First-principles data

Calculations on LiAg3Si2O6 (C2/m) with r²SCAN+rVV10 yield an atomic volume of 10.3 Å³ per atom.

Calculations on NaLiZn4In2Te8 (P-42m) with HSE06 yield an atomic volume of 32.1 Å³ per atom.

Calculations on MgAl$_{2}$GeO$_{6}$ (R3) with r²SCAN+U yield an atomic volume of 9.0 Å³ per atom.

With r²SCAN+rVV10, we obtain for NaInSeS (P3m1) an atomic volume of 22.3 Å³ per atom.

Calculations on Ba$_{10}$Ru$_{6}$O$_{31}$ (P31m) with r2SCAN yield an atomic volume of 17.1 Å³ per atom.

With r2SCAN, we obtain for Zr$_{7}$NbW (R3) an atomic volume of 21.8 Å³ per atom.

Calculations on V$_{3}$Co$_{3}$O (Fd-3m) with r2SCAN yield an atomic volume of 11.1 Å³ per atom.

Calculations on LaCuO$_{3}$ (Cmme) with r²SCAN+U yield an atomic volume of 14.0 Å³ per atom. Experiment gives LaCuO3 (P4/mmm) a volume of 11.59 Å³/atom (diffraction).

Calculations on Ta$_{9}$Ir$_{8}$AuIn$_{2}$Sn$_{7}$ (I-4m2) with r2SCAN yield an atomic volume of 19.9 Å³ per atom.

With r²SCAN+rVV10, we obtain for K$_{3}$BaHf$_{2}$W$_{2}$O$_{12}$ (P-4m2) an atomic volume of 13.1 Å³ per atom.

With r2SCAN, we obtain for RuOsB$_{2}$ (P-6m2) an atomic volume of 10.2 Å³ per atom.

With r²SCAN+rVV10, we obtain for Cu2In2TeS3 (C2) an atomic volume of 22.9 Å³ per atom.